Relaxed structures from a DFT study of interstitial Pd in GaAs (F-43m)

They can include metastable forms and reference structures, such as a clean host or a free molecule. Learned potentials proposed many of the starting structures, and made any amorphous part.

A periodic cell (As27Ga27Pd, charge +2), relaxed in DD-RSH-CAM with forces of up to 0.11 eV/Å left:
55
Lattice="-8.502 0 8.502 0 8.502 8.502 -8.502 8.502 0" pbc="T T T"
Ga -5.666 5.662 0.071
Ga -2.783 0.141 2.754
Ga -0.063 2.824 2.77
Ga -5.66 2.84 2.856
Ga -8.481 5.665 2.86
Ga -2.835 5.66 2.857
Ga -5.661 8.483 2.859
As -4.246 4.233 4.269
As -7.072 7.069 4.269
As -9.896 9.914 4.279
Ga -5.65 0.077 5.68
Ga -8.484 2.84 5.681
Ga -11.27 5.661 5.677
Ga -5.663 5.652 5.677
Ga -0.092 5.693 5.749
Ga -8.483 8.483 5.679
Ga -2.845 8.474 5.677
Ga -11.344 11.326 5.671
Ga -5.658 11.274 5.684
As -7.071 4.233 7.095
As -9.892 7.074 7.106
As -4.251 7.057 7.09
As -12.724 9.876 7.121
As -7.084 9.888 7.109
As -9.924 12.677 7.129
Ga -8.483 5.658 8.505
Ga -2.836 5.669 8.503
Ga -11.303 8.474 8.54
Ga -5.664 8.475 8.497
Ga -14.17 11.327 8.499
Ga -8.473 11.306 8.544
Ga -8.582 0.14 8.551
As -9.947 4.261 9.896
As -7.078 7.069 9.917
As -15.565 9.912 9.946
As -4.283 9.944 9.881
As -12.715 12.68 9.921
As -9.913 15.552 9.928
As -12.737 7.075 9.951
As -9.892 9.884 9.952
As -7.083 12.73 9.954
Ga -5.585 5.7 11.249
Ga -8.477 8.471 11.365
Ga -11.3 11.308 11.37
As -15.61 12.616 12.74
As -12.591 15.581 12.687
As -9.925 7.07 12.763
As -12.733 9.889 12.758
As -7.078 9.905 12.765
As -9.888 12.731 12.76
Pd -14.61 14.602 13.737
As -9.962 9.944 15.558
As -12.791 12.779 15.555
As -15.662 15.577 15.753
Ga -11.37 11.38 16.974
